HSE06 gives K4ZnNiSe4 [C2/m] a volume per atom of 27.3 Å^3/atom.
PBEsol gives Zn2STe [P3m1] a volume per atom of 23.5 Å^3/atom.
HSE12s+SOC gives SnPbGe3Si3 [Pm] a volume per atom of 24.8 Å^3/atom.
PBEsol+D3(BJ) gives GaAl3As4 [Amm2] a volume per atom of 22.3 Å^3/atom.
PET-MAD-S 1.6 (machine-learned potential) gives LaLu3N2Se2F2 [Cm] (+1% biaxial strain in the (010) plane) a volume per atom of 19.2 Å^3/atom.
HSE06 predicts that PbGe3Si [Imm2] (-3% uniaxial strain along [010]) has a volume per atom of 25.0 Å^3/atom.
PBEsol predicts that Cd3Zn3S2Te4 [Cm] ((001) plane strained biaxially by +0.5%) has a volume per atom of 27.9 Å^3/atom.
LDA gives Ga2NAs [P3m1] a volume per atom of 16.4 Å^3/atom.
PBEsol predicts that Sr3SSe2 [P-3m1] has a volume per atom of 28.7 Å^3/atom.
HSE06 gives Ta3MoCo2 [Fmm2] a volume per atom of 14.8 Å^3/atom.
HSE06 predicts that InNiSe2 [P-6m2] has a volume per atom of 22.4 Å^3/atom.
PBEsol gives HfZrN2O [I4mm] a volume per atom of 17.3 Å^3/atom.
r²SCAN+SOC gives B4NAs2Bi [I-4] a volume per atom of 12.8 Å^3/atom.
HSE06 gives Ga2Al3As2Sb3 [R3m] (under 1.5 GPa) a volume per atom of 26.0 Å^3/atom.
PET-MAD-S 1.6 (machine-learned potential) gives YScInN3 [P3m1] (-1.5% biaxial strain in the (10-10) plane) a volume per atom of 12.5 Å^3/atom.
r²SCAN predicts that Ga2InAsSb2 [Imm2] has a volume per atom of 28.8 Å^3/atom.
PBEsol predicts that TiSn3O8 [C222] has a volume per atom of 13.2 Å^3/atom.
AM05 gives Pb3SnSTe3 [R3m] (-2% [0001] uniaxial strain) a volume per atom of 30.7 Å^3/atom.
MEAM (force field) predicts that PdCo8 [I4/mmm] has a volume per atom of 11.6 Å^3/atom.
OFR2 predicts that cubic Laves phase NbCo2 ((001) plane strained biaxially by +1%) has a volume per atom of 12.3 Å^3/atom. In experiments on unstrained NbCo2 (Fd-3m), the volume is 12.95 Å³/atom (diffraction).
PBEsol gives Y5SbP4 [Immm] a volume per atom of 23.3 Å^3/atom.
r²SCAN+D3(BJ) predicts that nickel monotelluride (NiTe) [R-3m] (-2% [1-100] uniaxial strain) has a volume per atom of 20.7 Å^3/atom. As measured, unstrained NiTe (P63/mmc) has a volume of 18.15 Å³/atom (diffraction).
PBEsol gives Ga3AlSb4 [Pm] a volume per atom of 28.7 Å^3/atom.
MACE-MPA-0 (machine-learned potential) predicts that Ca2CuZn3 [R-3m] has a volume per atom of 19.7 Å^3/atom.
EAM (force field) gives AuAl [P-6m2] a volume per atom of 19.3 Å^3/atom.
MACE-MPA-0 (machine-learned potential) gives Ta2GeP [Pc] a volume per atom of 16.6 Å^3/atom.
r²SCAN predicts that Ba4RhAsBr2 [P2/m] has a volume per atom of 37.1 Å^3/atom.
HSE06 predicts that Au2MgSiTe4 [I-4] has a volume per atom of 30.5 Å^3/atom.
PET-OMAD-S (machine-learned potential) gives MgIn3 [Pm-3m] a volume per atom of 23.8 Å^3/atom.
SCAN+rVV10 predicts that Ga2SeS [C2/m] has a volume per atom of 23.3 Å^3/atom.
BEEF-vdW gives tungsten digermanide (WGe2) [I4/mmm] a volume per atom of 15.5 Å^3/atom.
HSEsol gives Ir2PtNiAl2 [P4mm] a volume per atom of 12.9 Å^3/atom.